DFT results

Task: estimate the GGA-PBE result for the (100) surface of Ru5Ni in Pmn21 (8.1 Å film).
Answer: calculated band-gap energy 0.00 eV

Task: estimate the vdW-DF-C09 result for the Sc(W) defect in hexagonal ordered W₀.₅Mo₀.₅S₂ in P6̄m2 (1 of 4 replaced) (remark: doubtful: it includes the strain energy of another functional's geometry).
Answer: substitutional energy 0.22 eV

Task: estimate the GGA-PBEsol result for rhombohedral NbTaAg₂O₆ in R3.
Answer: density 8.116 g/cm^3, mean nearest-neighbour distance 2.017 angstrom, lattice parameter along the a axis 5.478 angstrom, c 13.83 angstrom and average distance d_avg from Ag to the 6 nearest atoms 2.562 angstrom

Q: What does SCAN give for the C(N) defect (site 1 of 4) in tetragonal Mo₃Nb₃N₄ in P4mm (25% C doping)?
A: The D(E) averaged from about 0.4 eV below to about 0.4 eV above EF is 0.403 states/eV per atom.

Q: What does GGA-PBE give for monoclinic ordered Sn₀.₅Si₀.₅O₂ in P2?
A: The ΔEf is -2.04 eV atom⁻¹.

Task: estimate the GGA-PBEsol result for tetragonal TaNb₂CN₂ in I4mm.
Answer: cell volume per atom 10.7 Å³/atom

Task: estimate the TPSS result for tetragonal silicon disulfide(110) (t_film = 9.5 Å).
Answer: valence band maximum below the vacuum level 6.84 eV

Q: What does PBE+D3(BJ) give for orthorhombic Al₂Se₂ClBr in Pmm2 (at a (001) biaxial strain of -1.2%, indices referred to the ordered structure's axes)?
A: The lattice parameter along the a axis is 3.487 angstrom, the b lattice parameter is 5.110 angstrom and the c is 7.465 angstrom.

Task: estimate the GGA-PBE result for C54-titanium disilicide (ε_biaxial = +1%, strain plane (001)).
Answer: D(E) averaged from about 0.4 eV below to about 0.4 eV above EF 0.371 states/eV per atom

Task: estimate the MACE-MPA-0 (machine-learned potential) result for tetragonal LaLi₅Si₄ in P4/m (remark: doubtful: the cell and its end members may not have kept one structure).
Answer: mixing energy relative to La₃Si₂ and Li₃Si₂ in the P4/mbm structure 110.4 meV per atom

Task: estimate the rev-vdW-DF2 result for the Se(Te) defect in 1T-chromium ditelluride in P3̄m1 (1 of 18 replaced).
Answer: D(E) averaged from about 0.4 eV below to about 0.4 eV above EF 0.496 states/eV per atom, spin polarization near the Fermi level 44.43 %, net spin magnetic moment per cell 21.72 μB and largest atomic spin magnetic moment 2.664 μB

Task: estimate the LDA result for trigonal Ga₃P₂Sb in P3m1.
Answer: calculated band-gap energy 0.00 eV
In the lab, Ga3P2Sb (alloy, F-43m) shows a band gap of 1.65 eV (film).